TaWSSe₃ (space group P3m1, trigonal), -4.5% axial strain in the [11-20] direction by PBE+D3(BJ) → average transverse strain 0.873 %
ordered PbHf₀.₅Ti₀.₅O₃ (space group P4/mmm, tetragonal), under 9 GPa by optB86b-vdW (remark: doubtful) → effective mass of electrons 0.73 m_e
ordered Na₀.₅Li₀.₅BF₄ (space group Amm2, orthorhombic) by GGA-PBEsol → lattice parameter a 6.590 Å, unit-cell edge length b 6.518 Å, c 6.344 Å, D_calc 2.481 g/cc, average nearest-neighbor distance 1.533 Å, shortest bond length from B to its first coordination sphere 1.401 Å
ordered NiAs₀.₅Sb₀.₅ (space group P-6m2, hexagonal), -1.5% axial strain in the [11-20] direction by GGA-PBEsol → calculated energy band gap 0.00 eV
MoAl₅ (space group P6₃22, hexagonal) by optB86b-vdW → calculated energy band gap 0.00 eV
Sr₂HfSnO₆ (space group P4/m, tetragonal) by GGA-PBEsol → directionally averaged hole effective mass (harmonic mean) 1.135 m_e
SnSi3 (space group P-4m2) by AM05 → arithmetic mean of the Voigt and Reuss shear moduli 46.92 GPa, Young's modulus (Voigt–Reuss–Hill average) 116.1 GPa, C11 142.9 GPa, C12 27.65 GPa, C13 50.01 GPa
BaCaYTaO₆ (space group F-43m, cubic) by GGA-PBEsol (remark: doubtful) → directionally averaged hole effective mass (harmonic mean) 1.366 m_e
rock salt zinc monoxide (space group Fm-3m, cubic), +2% equibiaxial strain in (111) by SevenNet-l3i5 (machine-learned potential) → strain energy E_s 7.092 meV/atom, mean in-plane stress σ_∥ (positive = tensile) 5.487 GPa
potassium fluoride (KF) (space group Fm-3m, cubic) by HSE → calculated energy band gap 8.27 eV; vs experiment: band gap = 10.7 eV (rocksalt)
NbWS2Se2 (space group P-6m2), +3% biaxial strain in the (0001) plane by GFN1-xTB (tight binding) → mean atomic volume 18.2 Å³ per atom
Sr3NbZr2O9 (space group P4/mmm) by GGA-PBE (remark: doubtful) → D(E) averaged from about 0.4 eV below to about 0.4 eV above E_F 0.156 states/eV per atom
CoNiCuSn (space group P21/m), +0.75% uniaxial strain along [001] by MACE-MPA-0 (machine-learned potential) → mean atomic volume 13.4 Å³ per atom
CsAgF₂ (space group P4/mmm, tetragonal) by GGA-PBEsol (remark: without LO-TO splitting) → highest optical phonon frequency at Γ 288 cm⁻¹
SnAs₂Se₂Te₂, free-standing 2D crystal, cell parameters taken from SnSb₂Se₂Te₂ by LDA (remark: doubtful) → WF 5.19 eV
ordered InGa₀.₅Al₀.₅O₃ (space group P-6m2, hexagonal) by MACE-MPA-0 (machine-learned potential) → E_f -2.15 eV/atom
germanium(II) selenide (GeSe), free-standing 2D crystal, isotropic in-plane strain of +0.5% by HSE (remark: doubtful) → EA 3.04 eV
AlGaAs2 (space group Pmc21) by GFN1-xTB (tight binding) → energy difference ΔE with respect to the Pm ordered configuration -5.197 meV/atom
SnGe2Se3 (space group P-3m1), +3% biaxial strain in the (0001) plane by AM05 → calculated energy band gap 0.00 eV
niobium monophosphide (NbP) (space group I4₁md, tetragonal) by GGA-PBE (remark: doubtful) → arithmetic mean of the Voigt and Reuss shear moduli 101.5 GPa, Young's modulus (Voigt–Reuss–Hill average) 257.9 GPa, C11 318.2 GPa, C12 162.8 GPa, C13 121.1 GPa, C33 262.7 GPa; vs experiment: C11 = 350 GPa (tetragonal non-centrosymmetric, single crystal, 77 K, ultrasound pulse-echo), C33 = 280 GPa (tetragonal, 1.8 K, ultrasound pulse-echo with density)
Ta₃W₃N₄ (space group P4mm, tetragonal), uniaxial [110] strain of +1%, laterally clamped by r²SCAN → D(E) averaged from about 0.2 eV below to about 0.2 eV above E_F 0.280 states/eV per atom, strain energy E_s 2.410 meV/atom, uniaxial tensile stress (negative in compression) 6.842 GPa
In2AlGaN4 (space group Pm) by vdW-DF-cx (remark: doubtful: it includes the strain energy of another functional's geometry) → E_f -0.47 eV/atom
Dy₂Ti₃Ni₇ (space group P-3m1, trigonal) by GGA-PBE → mean atomic volume 14.6 Å³ per atom
lithium metaniobate (LiNbO₃) (space group Cmcm, orthorhombic) by RPBE → E_f -2.39 eV/atom; vs experiment: LiNbO3 (hexagonal, R3c): formation enthalpy = -1365.2 kJ/mol (298 K)